At the r²SCAN+D3(BJ) level, Cu4Si (No. 121) shows a volume per atom of 13 Å3/atom. At the EAM (force field) level, CoPdNi4 (No. 65) (remark: without LO-TO splitting) shows a highest phonon wavenumber at q = 0 (without LO–TO splitting) of 293 cm^-1. According to DFT (LDA), SrAu5 (P6/mmm) (on the lattice of SrPt5) has a lowest q = 0 optical phonon frequency ν_opt (minus sign if imaginary) of -38.25 cm^-1. At the optB88-vdW level, In3Ga2AsBi4 (No. 44) shows an electronic DOS in a window of about ±0.2 eV centered on the Fermi energy of 0.125 states/eV per atom. According to r²SCAN+rVV10, Pb3S2Se (No. 15) (remark: doubtful) has a m_h* (harmonic average over directions) of 0.135 mₑ. According to DFT-HSE06, La5Ag (No. 123) ((110) biaxial strain, ε = +2%) has an electronic DOS in a window of about ±0.2 eV centered on the Fermi energy of 1.408 states/eV per atom, an E_strained − E_unstrained of 3.360 meV per atom and an average in-plane stress (σ_xx + σ_yy)/2 (tensile > 0) of 0.700 GPa. At the MACE-MPA-0 (machine-learned potential) level, BaSnWO6 (P312) shows a volume per atom of 17 Å3/atom. According to DFT-PBEsol, Y2LuCrO (No. 123) (under 15 GPa pressure) has an electronic DOS in a window of about ±0.2 eV centered on the Fermi energy of 0.829 states/eV per atom, a DOS spin polarization near E_F of 1.99 % and a highest spin magnetic moment among all atomic sites of 3.302 μ_B. At the rev-vdW-DF2 level, NbMoS3Se (P3m1) (+0.75% uniaxial strain along [11-20]) shows a calculated E_g of 0.0 eV. According to AM05, HfV5 (No. 164) (same cell size and shape as NbV5) has a calculated E_g of 0.0 eV. According to BEEF-vdW, D03 Fe3Ge (-2.4% axial strain in the [111] direction) has a net magnetic moment μ of 1.4 Bohr magnetons per atom. When unstrained Fe3Ge (Fm-3m) is measured, the saturation moment per atom is 1.323 μB (saturation magnetisation). According to optB88-vdW, PdCo8 (No. 139) (+3% biaxial (001) strain at constant perpendicular cell length) has a net magnetic moment μ of 1.5 Bohr magnetons per atom. At the DFT-PBEsol level, Ge2CN4 (Aea2) (on the lattice of Si2CN4) shows a lowest q = 0 optical phonon frequency ν_opt (minus sign if imaginary) of 69.27 cm^-1, an average ε_∞ of 4.121 and a directionally averaged long-wavelength refractive index of 2.030. At the rVV10 level, RuSeF (No. 156) shows a lowest q = 0 optical phonon frequency ν_opt (minus sign if imaginary) of 163.6 cm^-1. At the PET-OMAD-S (machine-learned potential) level, ordered AlP0.4As0.6 (No. 8) shows a lowest q = 0 optical phonon frequency ν_opt (minus sign if imaginary) of 78.48 cm^-1. At the SOGGA11 level, Ga2AlNAs2 (No. 119) shows a calculated E_g of 0.0 eV.